{"compound": "Hg2NpO4", "space_group": "P-1", "method": "r2SCAN+rVV10", "mean atomic volume [Å^3/atom]": 16.5}
{"compound": "Ga7AlP8", "space_group": "F-43m", "system": "Si on Ga's site", "method": "the study of a defect in HSE06 (with r2SCAN's lattice and size correction)", "HSE06 donor ionization energy [eV]": 0.13, "deepest defect level from the nearest band edge (HSE06) [eV]": 0.13}
{"compound": "zirconium gallium carbide Zr4GaC3", "space_group": "P6_3/mmc", "system": "dilute limit of Sr doping", "method": "r2SCAN", "Sr solution energy E_sol [eV]": 0.92, "solution energy of Sr at the solubility limit [eV]": 1.50, "change in supercell volume due to one Sr atom [Å³]": 8.8}
{"compound": "gamma-Ca2SiO4", "space_group": "Pnma", "method": "an estimate of Eu²⁺'s light (r2SCAN+U ΔSCF and a learned potential's force constants, scaled to measurement)", "predicted 5d → 4f emission energy E_em of Eu²⁺ [eV]": 1.35}
{"compound": "lithium indium niobium fluoride LiIn7Nb8F48", "space_group": "R-3", "method": "HSE06", "calculated band gap [eV]": 3.74}
{"compound": "rhodium thallium lead selenide Rh3TlPbSe2", "space_group": "R-3m", "method": "r2SCAN+rVV10", "formation enthalpy [eV per atom]": -0.38}
{"compound": "cristobalite-type BAsO4", "space_group": "I-4", "system": "(112) surface", "method": "r2SCAN", "surface energy γ [J/m²]": 0.78}
{"compound": "vanadium iron silicide VFe3Si2", "space_group": "P-3m1", "system": "(11-20) surface", "method": "r2SCAN", "electron work function [eV]": 4.60}
{"compound": "barium copper tin selenide BaCu2SnSe4", "space_group": "Ama2", "method": "HSE06", "calculated minimum direct band gap [eV]": 1.57, "calculated E_g^SOC [eV]": 1.50, "experiment": "band gap 1.72 eV (orthorhombic), band gap 1.72 eV (powder)"}
{"compound": "MgZn15Ge16As8P24", "space_group": "P1", "method": "r2SCANh", "calculated E_g^SOC [eV]": 1.84, "mass per unit volume [g cm⁻³]": 4.42, "ΔE vs. competing phases [meV atom⁻¹]": 7}
{"compound": "Hf7RuPd16Sn8", "space_group": "Fm-3m", "method": "r2SCAN", "maximum on-site magnetic moment [μB]": 1.82, "volume magnetization μ_0M [T]": 0.04, "magnitude of the spin polarisation P at the Fermi energy [%]": 29, "FM stabilisation energy against the most favourable competing order [meV per magnetic atom]": 79}
{"compound": "barium platinum titanium oxide Ba6PtTi5O18", "space_group": "P3m1", "system": "element: Pt", "method": "PBEsol+U+V", "mean linear-response U [eV]": 5.50, "average intersite interaction V with the ligands from linear-response theory [eV]": 1.00, "d-state share of the valence band edge calculated with PBEsol+U+V [%]": 10}
{"compound": "LaLu3S6", "space_group": "P21/m", "method": "r2SCAN", "effective mass of electrons [m_0]": 0.69}
{"compound": "Ruddlesden-Popper Ba2ZrO4", "space_group": "I4/mmm", "method": "HSE06", "formation enthalpy [eV per atom]": -3.20}
{"compound": "Y2SiTe", "space_group": "R-3m", "method": "r2SCAN", "formation enthalpy [eV per atom]": -1.30}
{"compound": "ordered CdTe0.25Se0.75(110) surface", "space_group": "I-42m", "method": "r2SCAN", "surface energy γ [J/m²]": 0.33}
{"compound": "platinum germanide Pt5Ge2", "space_group": "C2/c", "method": "r2SCAN", "magnetic moment per atom [Bohr magnetons per atom]": 0.00}
{"compound": "barium gallium oxide Ba5Ga6O14", "space_group": "Cmc2_1", "system": "(111) surface", "method": "r2SCAN", "remark": "with the H2O split", "H2O adsorption energy at a metal or metalloid cation site [eV]": -1.66, "CO adsorption energy minus H2O adsorption energy on a metal/metalloid cation [eV]": 1.39}
{"compound": "CaNdMnTiO6", "space_group": "Pc", "system": "(010) surface", "method": "HSE06, as a correction to r2SCAN", "remark": "the crystal distorts in a learned potential; 4f levels left out", "E_vac − E_C (HSE06) [eV]": 4.12, "IP (HSE06) [eV]": 6.00}
{"compound": "GdMoO4F(010) surface", "space_group": "P2_1/c", "method": "r2SCAN", "surface energy γ [J/m²]": 0.48}
{"compound": "Sc2AgSi2", "space_group": "P4/mbm", "system": "(301) surface", "method": "r2SCAN", "surface energy γ [J/m²]": 1.44}
{"compound": "MgGeTeO6", "space_group": "R3", "method": "HSE06", "mean atomic volume [Å^3/atom]": 11.5}
{"compound": "K2GeSe3", "space_group": "P-1", "system": "(110) surface", "method": "r2SCAN+rVV10", "surface energy γ [J/m²]": 0.22}
{"compound": "KSbO3", "space_group": "R-3", "method": "r2SCAN+rVV10", "formation enthalpy [eV per atom]": -1.83}
{"compound": "Rb-In compound RbIn7", "space_group": "R-3m", "method": "r2SCAN", "bulk modulus [GPa]": 29}
{"compound": "Li2CuZn2", "space_group": "R-3m", "system": "(01-12) surface", "method": "r2SCAN", "surface energy γ [J/m²]": 0.93}
{"compound": "Ag2SiSe3", "space_group": "Cmc2_1", "system": "neutral silver-site vacancy, μ_Ag at the Ag-rich limit", "method": "r2SCAN", "formation enthalpy [eV]": 0.46}
{"compound": "lanthanum titanium copper antimonide La16TiCu15Sb32", "space_group": "I-42m", "method": "r2SCAN+rVV10", "mass per unit volume [g cm⁻³]": 7.41, "ΔE vs. competing phases [meV atom⁻¹]": 8, "cohesive energy (E_coh) [eV per atom]": 4.35, "density of states at the Fermi level [per eV per atom]": 0.19}
{"compound": "Ca-Zn-Al compound Ca2Zn16Al", "space_group": "R3m", "system": "(10-11) surface", "method": "r2SCAN", "r²SCAN adsorption energy E_ads of molecularly adsorbed N2 [eV]": -0.28}
{"compound": "Ni2Os", "space_group": "Immm", "method": "r2SCAN", "mass per unit volume [g cm⁻³]": 14.52, "ΔE vs. competing phases [meV atom⁻¹]": 171, "cohesive energy (E_coh) [eV per atom]": 5.64, "density of states at the Fermi level [per eV per atom]": 1.02}
{"compound": "Tl2Cu2SnTe4", "space_group": "Fmm2", "system": "(120) surface", "method": "r2SCAN", "surface energy γ [J/m²]": 0.23}
{"compound": "HfTiN2", "space_group": "R-3m", "system": "dilute Au solute", "method": "r2SCAN", "Au solution energy E_sol [eV]": 4.41, "solution energy of Au at the solubility limit [eV]": 4.43, "change in supercell volume due to one Au atom [Å³]": 3.2}